First-principles data

Within DFT (PBEsol), SnSi3GeO9 (C2) is found to have a volume of 11.6 Å³/atom.

LiK₂BiF₆ (R3̄) was studied in hybrid DFT (HSE06), where its volume equals 15.9 Å³/atom.

Mg₂HgO₃ (R3̄m) was studied in DFT (PBEsol) (remark: without LO-TO splitting), where its highest zone-center phonon frequency equals 694 cm-1.

Within DFT (LDA), LiCuIn2Te2Se2 (Fmm2) is found to have a highest zone-centre vibration of the computed cell of 388.7 cm⁻¹ and an energy of mixing from LiCuIn2Te4 and LiCuIn2Se4 in the I-42m structure of 13.54 meV/atom.

Within DFT (r2SCAN), CsMgAgO₂ (Cmme) (remark: without LO-TO splitting) is found to have a highest zone-center phonon frequency of 555 cm-1.

Lu2TeSeH2 (P-6m2) (1 + 1 superlattice) was studied in DFT (LDA), where its volume equals 15.7 Å³/atom.

Within GFN1-xTB (tight binding), zinc-blende indium phosphide (F4̄3m) (+2% biaxial strain in the (110) plane) (remark: without LO-TO splitting) is found to have a highest zone-center phonon frequency of 323 cm-1. In experiments on unstrained InP (zinc blende, F-43m), the highest zone-centre phonon is 302 cm⁻¹ (confocal micro-Raman).

Within hybrid DFT (HSE06), ZrAu₂ (I4/mmm) is found to have a formation energy of -0.61 eV/atom.